How well do first-principles methods describe Zr2Co (I4/mcm)?

Thermal expansion at 300 K. Calculations give 8.1 10⁻⁶/K with PBEsol, quasi-harmonic to first order, 8.4 10⁻⁶/K with PBEsol and 5.9 10⁻⁶/K with a learned potential, quasi-harmonic to first order, on a structure that the potential relaxed and DFT didn't. In the lab it is 10.3 10⁻⁶/K (303 to 573 K, high-temperature powder XRD).

Formation energy. Calculations give -0.252 eV/atom with BEEF-vdW, -0.262 eV/atom with PET-OMat (a learned potential that was trained on PBE), at its own relaxed structure and not DFT's, -0.283 eV/atom with revPBE+D3, -0.305 eV/atom with BLYP, -0.327 eV/atom with LDA, -0.285 eV/atom with PBEsol, -0.285 eV/atom with PBE+D3, -0.138 eV/atom with PBE0, -0.162 eV/atom with r²SCAN0, -0.249 eV/atom with RPBE, -0.125 eV/atom with HSE06+D3, -0.041 eV/atom with HSE06, -0.269 eV/atom with PBE and -0.302 eV/atom with optB88-vdW. Measurements give -79.19 kJ/mol, or -0.2736 eV/atom (formation enthalpy, 298 K, direct synthesis calorimetry).

Lattice constant c. Calculations give 5.583 Å with r²SCAN+D4, 5.755 Å with HSE06, 5.452 Å with optB86b-vdW, 5.521 Å with PBE, 5.396 Å with PBE+D3, 5.402 Å with PBEsol, 5.772 Å with PBE0, 5.458 Å with vdW-DF3-opt2, 5.568 Å with r²SCAN+rVV10, 5.323 Å with LDA, 5.566 Å with r2SCAN, 5.342 Å with revPBE+D3, 5.424 Å with vdW-DF-cx and 5.839 Å with r²SCAN0. Experiment gives 5.513 Å (CuAl2 type), 5.514 Å (303 K, powder XRD), 5.477 Å (tetragonal, X-ray diffraction) and 5.509 Å (polycrystal, powder XRD).

Bulk modulus. Calculations give 122.1 GPa with PBEsol, 108 GPa with r2SCAN and 120.5 GPa with MACE-MPA-0 (machine-learned potential). Experiment gives 100 GPa (tetragonal CuAl2-type, 303 K, high-pressure synchrotron XRD).

Transverse speed of sound. Calculations give 1.98 km/s with r2SCAN. Experiment gives 1.736 km/s (tetragonal CuAl2-type, 300 K, ultrasonic sound velocity).

Band gap. Calculations give 0.00 eV with PBEsol, 0.00 eV with HSE03, 0.00 eV with LDA, 0.00 eV with HSE06, 0.00 eV with PBE, 0.00 eV with v2-sregTM, 0.00 eV with MS1, 0.00 eV with HLE17, 0.00 eV with mBEEF, 0.00 eV with HISS+SOC, 0.00 eV with LAK, 0.00 eV with r2SCAN, 0.00 eV with WC and 0.00 eV with BEEF-vdW. Experiment gives 0 eV (a metal, no gap).

Lattice constant a. Calculations give 6.329 Å with PBE, 6.26 Å with PBEsol, 6.367 Å with B3LYP, 6.373 Å with RPBE, 6.346 Å with HSE06, 6.299 Å with r²SCAN+rVV10, 6.271 Å with PBE+D3, 6.342 Å with BEEF-vdW, 6.284 Å with rev-vdW-DF2, 6.263 Å with vdW-DF-cx, 6.296 Å with r2SCAN, 6.35 Å with PBE0, 6.206 Å with LDA and 6.361 Å with revPBE. Experiment gives 6.364 Å (diffraction) and 6.36 Å (303 K, powder XRD).

Debye temperature. Calculations give 251 K with r2SCAN. In the lab it is 260 K (polycrystal, calorimetric, T^3 term of low-temperature specific heat at 9 T).

Volume. Calculations give 17.94 Å³/atom with vdW-DF3-opt2, 18 Å³/atom with rev-vdW-DF2, 18.34 Å³/atom with PET-OMATPES (a learned potential that was trained on r²SCAN), at its own relaxed structure and not DFT's, 17.09 Å³/atom with LDA, 18.28 Å³/atom with HSE06, 18.64 Å³/atom with HSEsol, 18.47 Å³/atom with MACE-MPA-0 (machine-learned potential), 18.29 Å³/atom with MS1, 17.64 Å³/atom with PBEsol, 19.4 Å³/atom with PBE0, 18.44 Å³/atom with PBE, 18.1 Å³/atom with SCAN+rVV10, 18.43 Å³/atom with r2SCAN and 18.5 Å³/atom with r²SCAN+D4. In the lab it is 18.62 Å³/atom (diffraction).